Simulation summary

CuMn$_3$Se$_4$ (P-43m, cubic) by r²SCAN → V/N 24 A^3/atom
MgNi$_4$P$_3$ (P4/mmm, tetragonal) by r²SCAN → V/N 13 A^3/atom
CdSbAs (I2$_1$2$_1$2$_1$, orthorhombic) by r2SCAN+rVV10 → V/N 28 A^3/atom
Sc$_2$Os$_3$Al (P6$_3$/mmc, hexagonal) by r²SCAN → V/N 16 A^3/atom
WO$_2$ (P6$_3$/mmc, hexagonal) by r2SCAN+rVV10 → V/N 11 A^3/atom; vs experiment: WO2 (P21/c): volume 11.09 Å³/atom (diffraction)
CsInReO$_4$Br$_3$ (P1, triclinic) by HSE06 → V/N 33 A^3/atom
MgAl$_4$Te$_7$ (C2, monoclinic) by HSEsol → V/N 31 A^3/atom
V$_7$Fe$_{17}$Ga$_4$Al$_4$ (I4/mmm, tetragonal) by r²SCAN → V/N 12 A^3/atom
ZnCl$_2$ (Ibam, orthorhombic) by r2SCAN+rVV10 → V/N 25 A^3/atom; vs experiment: ZnCl2 (P21/c): volume 25.10 Å³/atom (diffraction)
Tl$_2$ZnTe$_2$ (Ibam, orthorhombic) by r²SCAN → V/N 34 A^3/atom
Ca3Ti2O7 (Cmc21) by r²SCAN → V/N 12 A^3/atom
ZrTiN$_2$ (I4$_1$/amd, tetragonal) by r²SCAN → V/N 11 A^3/atom
Na$_5$Pr$_4$Ge$_4$O$_{16}$F (I-4, tetragonal) by r²SCAN → V/N 14 A^3/atom
MgSb$_2$ (P2$_1$/c, monoclinic) by r2SCAN+rVV10 → V/N 35 A^3/atom
CuNb$_2$HS$_4$ (Pmma, orthorhombic) by HSE06+D3 → V/N 14 A^3/atom
HfTi2B6 (C2/m) by r2SCAN+rVV10 → V/N 9 A^3/atom
Li$_2$MnF$_4$ (P4$_1$22, tetragonal) by r2SCAN+U → V/N 11 A^3/atom
Pb3CrO6 (P-1) by HSE06 → V/N 18 A^3/atom
Cu2ZnGeO4 (P2/m) by r²SCAN → V/N 11 A^3/atom
Na3LaN (P4/nmm) by r²SCAN → V/N 30 A^3/atom
ReAl$_2$ (I4/mmm, tetragonal) by r²SCAN → V/N 14 A^3/atom
RbZn$_{13}$ (Fm-3c, cubic) by r²SCAN → V/N 16 A^3/atom
UWO$_6$ (P2$_1$, monoclinic) by r2SCAN+U → V/N 16 A^3/atom
ThNb$_3$O$_6$ (P6$_3$22, hexagonal) by r²SCAN → V/N 13 A^3/atom
Ca$_3$VO$_4$ (Pm-3m, cubic) by r2SCAN+U → V/N 13 A^3/atom
ScHfIr$_4$BeAl (P4/mmm, tetragonal) by GGA-PBEsol → V/N 15 A^3/atom
Cs$_2$MgGeTe$_4$ (C2, monoclinic) by r2SCAN+rVV10 → V/N 41 A^3/atom
Al$_8$Ti$_3$N$_{12}$ (Cm, monoclinic) by r²SCAN → V/N 11 A^3/atom
HfMoTe2S2 (P-3m1) by rev-vdW-DF2 → V/N 24 A^3/atom
orthorhombic NaGdTi₂O₆ (#63) by r²SCAN → V/N 11 A^3/atom
BaLaSe$_2$ (R-3m, rhombohedral) by GGA-PBEsol → V/N 30 A^3/atom
GeTe$_2$ (P-3m1, trigonal) by GGA-PBEsol → V/N 27 A^3/atom